First-principles data

Q: What does r²SCAN+rVV10 give for In$_3$ScBa$_2$O$_8$ in P2$_1$/c?
A: The enthalpy of formation is -2.6 eV atom⁻¹.

Q: What does r²SCAN+rVV10 give for AlAsO3 in R-3?
A: The magnetic moment per atom is 0.0 Bohr magnetons per atom.

Q: What does r2SCAN give for NiCuBa$_2$N$_2$ in Pmmm?
A: The calculated E$_g$ is 0.0 eV.

Q: What does r²SCAN+rVV10 give for the (0001) face of Pd$_2$TlSe$_3$ in R-3m?
A: The IP is 5.2 eV.

Task: estimate the PBE result for the (011) face of BiBa$_2$Sb$_2$ in Immm.
Answer: γ$_{surf}$ 0.3 J m⁻²

Task: estimate the r2SCAN result for the (10-10) face of MoB$_2$P$_4$ in P6$_3$/mmc.
Answer: γ$_{surf}$ 1.7 J m⁻²

Q: What does HSE06 give for CuPbI$_3$ in C2/m?
A: The calculated E$_g$ is 2.5 eV.

Q: What does Band-to-band tunnelling model with HSE06 gap and PBE momentum matrix elements give for a layer of sphalerite-structure SiC 10 micrometres thick containing 7 × 10¹⁵ dopants per cubic centimetre (remark: an upper limit)?
A: The log₁₀ of the tunnelling current density J$_t$ at the breakdown voltage is -20 A/cm².

Task: estimate the r2SCAN result for beta-lithium nitridoborate.
Answer: volume 9 Å^3/atom
Experimentally, Li3BN2 (P42/mnm) has a volume of 9.45 Å³/atom (diffraction).

Task: estimate the PBE result for BiZrLa in P4/nmm.
Answer: density 8.21 g/cm^3, E$_{compound}$ − E$_{competing}$ phases 107 meV atom⁻¹, crystal binding energy relative to isolated atoms 4.92 eV atom⁻¹ and total DOS at the Fermi energy 0.98 per eV per atom

Q: What does r2SCAN give for the (110) face of PtBaP in P2$_1$3?
A: The γ$_{surf}$ is 0.7 J m⁻².

Task: estimate the r²SCAN, with faces that a learned potential relaxed and DFT didn't result for ErTl$_3$TeO$_6$ in R-3c.
Answer: E$_{form}$ of a 5 nm particle from MLFF-relaxed slabs not re-relaxed in DFT -1.476 eV atom⁻¹